Simulation summary

Calculations on GaNi$_2$Zn(110) surface in P4/mmm (8.1 Å thick) with DFT (PBEsol) yield a workfunction of 4.82 eV.

With PW91, we obtain for marcasite-type ruthenium diantimonide(100) surface in Pnnm (15.0 Å thick) a workfunction of 4.60 eV.

When NbSe2 (P63/mmc) is measured, the work function is 5.9 eV. Calculations on a sheet of 3R-NbSe2 in R3m (1 layer) with DFT (PBEsol) yield a workfunction of 5.58 eV.

With DFT (PBE), we obtain for BiKTl$_2$(110) surface in Fm-3m (5.8 Å thick) (remark: doubtful) a workfunction of 2.94 eV.

With PBE+rVV10L, we obtain for Al$_2$N$_3$Ti(010) surface in Pmmn (8.2 Å thick) a workfunction of 3.03 eV.

Calculations on IrO$_4$Ru(100) surface in P-42$_1$m (6.7 Å thick) with r2SCAN meta-GGA yield a workfunction of 5.92 eV.

In experiments on the (111) surface of Ag (Fm-3m), the work function is 4.5 eV (single crystal, (111) face, 298 K, UPS secondary electron cutoff). With DFT (PBE), we obtain for metallic silver(111) surface (9.4 Å thick) a workfunction of 4.46 eV.

With DFT-LDA, we obtain for a freestanding sheet of Ge$_2$SbScSe$_5$ in P3m1 (thickness of 2 layers) (remark: doubtful) a workfunction of 4.33 eV.

In experiments on La (α, hexagonal, P63/mmc), the work function is 3.5 eV. Calculations on β-lanthanum metal(001) surface (15.4 Å thick) with DFT-LDA yield a workfunction of 2.97 eV.

Calculations on epsilon-dititanium nitride(001) surface in P4$_2$/mnm (4.5 Å thick) with r2SCAN meta-GGA yield a workfunction of 3.44 eV.

With DFT (PBE), we obtain for a freestanding sheet of NbS$_4$W in Pmma (thickness of 2 layers) a workfunction of 5.93 eV.

When Pd (Fm-3m) is measured, the work function is 5.1 eV (clean surface in vacuum). Calculations on palladium(001) surface (9.9 Å thick) with DFT (PBE) yield a workfunction of 5.08 eV.